At the PBE+D3(BJ) level, Cu3Ti-type Cu3Sn ([001] axis strained uniaxially by -3%) shows a density of states within about 0.2 eV of the Fermi level of 0.252 states/eV per atom.
At the HSE06@PBE level, RbAgO (I4/mmm) (started as I4/mmm) shows a calculated smallest direct gap of 2.980 eV.
At the DFT (PBE) level, the tantalum niobium carbide Ta5Nb3C8 (R3m, #160) shows a lattice constant a of 3.168 Å, a lattice constant c of 62.08 Å, a density of 11.81 g/cm³, a mean distance to the nearest neighbour of 2.235 Å, a shortest distance from Ta to its first shell of neighbours of 2.226 Å and a longest distance from Ta to its first shell of neighbours of 2.245 Å.
At the r2SCAN meta-GGA level, the cadmium aluminum gallium sulfide Cd2Al3GaS8 (C2, #5) (under biaxial strain of +3% in the (010) plane) shows a lattice constant a of 8.154 Å, a lattice constant b of 9.750 Å, a lattice constant c of 8.154 Å, a density of 3.238 g/cm³, a mean distance to the nearest neighbour of 2.304 Å and a shortest distance from Cd to its first shell of neighbours of 2.576 Å.
At the PET-OMat-S (machine-learned potential) level, Sc3InN4 (C2/m) (-1.5% uniaxial strain along [001]) shows a volume of 12 Å³ per atom.
At the r2SCAN+rVV10 level, WMoN2Br2 (P-6m2, #187) (at 5 gigapascals) shows a volume of 14 Å³ per atom.
At the r2SCAN meta-GGA level, In4B2As3Sb3 (C2, #5) shows a formation energy of 0.0 eV per atom.
At the DFT (PBE) level, CsCl-type LiAg shows a density of states within about 0.2 eV of the Fermi level of 0.295 states/eV per atom, a mean Fermi velocity of 10.09 10⁵ m/s, a Drude plasma energy (mean over directions) of 7.362 eV and a resistivity times mean free path, ρλ (mean over directions) of 10.17 10⁻¹⁶ Ω m².
According to DFT (PBEsol), the hafnium molybdenum nitride HfMo2N3 (Immm, #71) has a density of 10.81 g/cm³, a mean distance to the nearest neighbour of 2.130 Å, a lattice constant a of 3.047 Å, a lattice constant b of 4.331 Å, a lattice constant c of 9.599 Å and a mean distance from the Mo site to its 6 nearest neighbours of 2.227 Å.
At the r2SCAN meta-GGA level, intermetallic PtPb4 (Ccce, #68) shows a volume of 28 Å³ per atom. In experiments on PtPb4 (P4/nbm), the volume is 26.55 Å³/atom (diffraction).
At the DFT (PBE) level, CrAu4 (I4/m) (+1% uniaxial strain along [100], other dimensions held) shows a mean distance to the nearest neighbour of 2.885 Å, a shortest distance from Cr to its first shell of neighbours of 2.893 Å and a longest distance from Cr to its first shell of neighbours of 2.940 Å.
At the DFT (PBE) level, alpha-CsCl (Pm-3m) (-1.5% biaxial strain in the (001) plane) shows a static dielectric constant of 9. When unstrained CsCl (Pm-3m) is measured, the static permittivity is 7.2 (infrared reflectivity oscillator fit).
At the MACE-MPA-0 (machine-learned potential) level, intermetallic MnCoPtNi (Pmmm, #47) (under biaxial strain of -2.25% in the (100) plane, other dimensions fixed) shows an energy relative to the unstrained cell of 19.99 meV/atom and a mean in-plane stress, positive in tension of -11.88 GPa.
At the DFT (PBEsol) level, MgSc2GeO6 (P21/c, #14) (at 15 gigapascals) shows a volume of 9 Å³ per atom.
At the rev-vdW-DF2 level, PbZnS2 (P-6m2) shows a calculated band gap of 0.9 eV.
According to r2SCAN meta-GGA, Na3Tl3CoO4 (P63mc) has a magnetic moment of 0.3 μB per atom.
At the DFT (PBEsol) level, Ti4Si3Ge (Pmmm, #47) (under biaxial strain of +2% in the (010) plane) shows a density of states within about 0.4 eV of the Fermi level of 0.591 states/eV per atom and a mean in-plane stress, positive in tension of 3.781 GPa.
At the DFT (PBEsol) level, cubic potassium hexabromoplatinate(IV) (under biaxial strain of +3% in the (001) plane, other dimensions fixed) shows an energy relative to the unstrained cell of 6.897 meV/atom and a mean in-plane stress, positive in tension of 1.158 GPa.
At the MACE-MPA-0 (machine-learned potential) level, the lanthanum aluminum gallium oxide LaAl2GaO6 (R3, #146) shows a volume of 11 Å³ per atom.
According to r2SCAN meta-GGA, the tantalum niobium oxide Ta3NbO10 (Pm, #6) (remark: doubtful: it includes the strain energy of another functional's geometry) has a formation energy of -3.0 eV per atom.
At the BLYP level, AuSbSe2 (P3m1) (remark: doubtful: so small a gap may close between the k-points) shows a calculated band gap of 0.0 eV.
According to PET-MAD-S 1.6 (machine-learned potential), Na2AlInSi4O12 (C2, #5) (under biaxial strain of +1.2% in the (001) plane) has a volume of 11 Å³ per atom.
At the DFT (PBE) level, EuGe2-type barium disilicide (+1.5% shear, axes [11-20] and [0001]) shows a lowest optical phonon at the zone centre (negative if imaginary) of 130.6 cm⁻¹.
According to MACE-MPA-0 (machine-learned potential), the tungsten molybdenum oxide WMoO6 (C2/m, #12) (remark: doubtful) has a bulk modulus of 198 GPa.
At the PBE+D3(BJ) level, LiAgF4 (P21/c) shows a calculated smallest direct gap of 1.637 eV.
According to PET-OMat-S (machine-learned potential), intermetallic Be12Ni (I4/mmm, #139) has an elastic constant C44 of 46.26 GPa.
According to r2SCAN meta-GGA, the lanthanum cadmium germanide La2CdGe (Amm2, #38) has a density of states within about 0.2 eV of the Fermi level of 0.984 states/eV per atom and a mean Fermi velocity of 1.999 10⁵ m/s.
According to SevenNet-l3i5 (machine-learned potential), HZO (Pc, #7) has a volume of 12 Å³ per atom.
According to SevenNet-0 (machine-learned potential), the beryllium zinc telluride BeZn3Te4 (P3m1, #156) has a formation energy of -0.4 eV per atom.
At the GFN1-xTB (tight binding) level, SnSi5C6 (P3m1, #156) (-4.5% [0001] uniaxial strain, lateral dimensions fixed) shows an energy relative to the unstrained cell of 33.22 meV/atom and a uniaxial stress, positive in tension of -21.09 GPa.
At the PET-MAD-S 1.6+D3(BJ) (machine-learned potential) level, Si2N2O (Cmc21) (+2.4% uniaxial strain along [100]) shows an energy relative to the unstrained cell of 5.907 meV/atom and a uniaxial stress, positive in tension of 6.732 GPa.
At the DFT (PBEsol) level, TaPb2CGe2 (P3m1, #156) shows a volume of 22 Å³ per atom.